formula  space group  case  method  remark  volume [Å³/atom]  experiment
PbLaFeSnO6  Pc  -  r2SCAN  not the ground state  12.9  -
GaAl₃P₄S₁₂Se₄  P1  -  r2SCAN  -  23.7  -
Mo₂V₃Zr₂  R-3m  -  PBEsol  -  15.8  -
Ti5C3P2  R-3m  -  SOGGA  -  11.7  -
TiHfCSi  R3m  -  r2SCAN  -  14.3  -
Hg₂SiTe₄  C2  -  PET-MAD-S 1.6 (machine-learned potential)  -  32.8  -
C₂₀H₁₈  C2  +1.2% isotropic strain within the (001) plane  HSE06+D3  -  9.0  unstrained C20H18 (C2): volume = 9.16 Å³/atom (130 K, diffraction)
In₆N₂P₃Sb  Pm  -0.5% isotropic strain within the (010) plane  PET-OMat-S (machine-learned potential)  -  23.7  -
GaCoV₂  Immm  -  r2SCAN  -  12.3  -
Ni2In  Cmcm  -  mBEEF  -  13.4  Ni2In (P63/mmc): volume = 13.56 Å³/atom (diffraction)
La2NiO4  I4/mmm  -1% biaxial strain in the (001) plane  r2SCAN  -  13.3  unstrained La2NiO4 (I4/mmm): volume = 13.52 Å³/atom (diffraction)
W₃TaSe₈  P-6m2  uniaxial [11-20] strain of -1%  GFN1-xTB (tight binding)  -  18.6  -
Al₃In₂As₃Sb₂  Imm2  +1% isotropic strain within the (001) plane  PBEsol  -  27.6  -
AlInB₂N₄  I-42m  -  PBEsol  -  9.0  -
wurtzite InP  P6₃mc  -  r2SCAN  -  25.7  InP (F-43m): volume = 25.27 Å³/atom (diffraction)
Sc2Sb2Se3Te3  Imm2  -  PBEsol  -  26.4  -
Sn₂Cu₃NiCo₂  Pm  -  SevenNet-0 (machine-learned potential)  -  13.5  -
AlIn₃N₃P  P3m1  -  PET-OMat-S (machine-learned potential)  -  16.8  -
NiHf₄P  P4/mcc  -  r2SCAN  -  17.8  -
WTa5Al2  P-4m2  -  PET-OMat-S (machine-learned potential)  -  17.3  -
Sn₂AgSe₃  Immm  -1% isotropic strain within the (001) plane  r2SCAN  -  24.2  -
Ga₂Te₅  Cmc2₁  -  HSE06+D3  -  32.7  -
Sr2CaIrS6  P21/c  -  PBEsol  -  21.8  -
MnFe2Pt2Co  P4/mmm  -  PBEsol  -  13.0  -